Calculated properties

Formula, Symmetry, System, expt., Method, Remark, Result
Pb6S5, C2/m, -, -, r²SCAN+rVV10, -, heat of formation -0.5 eV atom⁻¹
Hf2SnO5, P2_1/c, -, -, HSE06, -, theoretical bandgap energy 3.1 eV
Ti2W2AlC3, P6_3/mmc, -, -, PBEsol, -, magnetic moment per atom 0.0 μ_B/atom
Nb3Ag(0 0 1) surface, C2/m, -, -, the study of adsorption in HSE06 (starting from r²SCAN's structures), on one of two sides that nearly tie, E_ads(O) from HSE06 2.26 eV
LaGdSiO5, P2_1/c, site: Gd, -, a calculation of Ce³⁺'s light (r²SCAN+U ΔSCF and a learned potential's force constants), -, width per band of the emission doublet of trivalent cerium at 300 K 254 meV
CuHg2AlSe4(1 1 0) surface, I-4, -, -, r²SCAN+rVV10, perhaps lowered by a distortion, surface formation energy 0.6 J/m2
KSr3GeSe3, P-42m, no spin, -, r2SCAN, -, V/N 32 Å³ per atom
Ca3Lu2Ge5(3 0 1) surface, Pnma, -, -, r2SCAN, -, surface formation energy 0.9 J/m2
Ca3Al2Si3O12, Ia-3d, -, -, an estimate of Eu²⁺'s light (r²SCAN+U ΔSCF and a learned potential's force constants), -, estimated Stokes shift of divalent europium luminescence 0.32 eV; estimated Eu²⁺ emission bandwidth at 300 K 248 meV
ordered In0.125Al0.875Sb, Pmn2_1, -, -, r²SCAN+rVV10, -, volumetric mass density 4.45 g/cm3; energy relative to competing phases 4 meV per atom; atomisation energy per atom 3.43 eV atom⁻¹
Zn2GeTe4, I-4, -, -, r²SCANh, -, theoretical minimum direct energy gap 1.28 eV; theoretical E_gap with SO coupling 0.92 eV; volumetric mass density 5.60 g/cm3; energy relative to competing phases 18 meV per atom
Li2Co12Ni7, P2/m, -, -, r2SCAN, -, volumetric mass density 8.34 g/cm3; energy relative to competing phases 36 meV per atom; atomisation energy per atom 4.39 eV atom⁻¹; density of states at the Fermi energy 0.72 per eV per atom
Mg3Te2Se, Cc, -, -, r²SCAN+rVV10, -, magnetic moment per atom 0.0 μ_B/atom
Al4O2(BO4)(BO3), Cmc2_1, -, "Al4O2(BO4)(BO3) (C2/m): volume 10.30 Å³/atom (293 K, diffraction)", r2SCAN, -, V/N 10 Å³ per atom
Co5Al3, Cmmm, -, -, "r²SCAN, from the Fermi surface", -, average plasma frequency ω_p 4.67 eV
GaAl4P5, Cmc21, -, -, r²SCAN+rVV10, -, magnetic moment per atom 0.0 μ_B/atom
RbKVSeO5F, P2_1/c, -, -, r2SCAN, -, V/N 19 Å³ per atom
TiMo3N3, Pm-3m, -, -, r2SCAN, -, heat of formation -0.8 eV atom⁻¹
KNaGe2O5, P2_1/c, -, -, r²SCANh, -, heat of formation -1.9 eV atom⁻¹
lanthanum orthotellurate (La2TeO6), P2_12_12_1, -, -, r2SCAN, -, bulk modulus K 116 GPa
Rb5AuSe2, I4/mcm, -, -, r²SCAN+rVV10, -, V/N 35 Å³ per atom
Ni2PtAl3, Cmmm, interstitial He atom (He_i), -, r2SCAN, in a cell of 18 atoms, binding energy (BE) of one additional He atom -0.97 eV; change in cell volume induced by one extra helium atom 2.0 Å³
Ga4SnO8, C2/m, -, -, HSE06, -, heat of formation -1.9 eV atom⁻¹
9R-silicon carbide, -, -, "SiC (cubic, F-43m): smallest direct gap 6.0 eV (300 K); SiC (phase not stated): density 3.16 g/cm³", HSE06, -, theoretical minimum direct energy gap 4.45 eV; volumetric mass density 3.24 g/cm3
SnMoO4F2, P2_1/m, -, -, HSE06, -, theoretical bandgap energy 4.3 eV
MnCoRhSb, F-43m, -, "MnCoRhSb (alloy, F-43m): saturation moment per atom 1.375 μB (5 K, SQUID magnetometry)", r2SCAN, -, magnetic moment per atom 1.5 μ_B/atom
TiNi4Cd, F-43m, -, -, r2SCAN, -, heat of formation -0.2 eV atom⁻¹
MgZnS2, P3m1, -, -, r2SCAN, -, volumetric mass density 3.31 g/cm3; energy relative to competing phases 99 meV per atom; atomisation energy per atom 3.49 eV atom⁻¹
AgZnAl, P-3m1, (0001) surface, -, r2SCAN, -, electron work function 4.3 eV
Bi2MoO6, P2_1, -, Bi2MoO6 (Pca21): volume 13.59 Å³/atom (diffraction), r²SCAN+rVV10, -, V/N 15 Å³ per atom
SnGeF6, P312, -, -, HSE06, -, theoretical bandgap energy 4.6 eV
UHf23CO23N16(0 1 0) surface, Pm, -, -, r2SCAN, -, surface formation energy 1.3 J/m2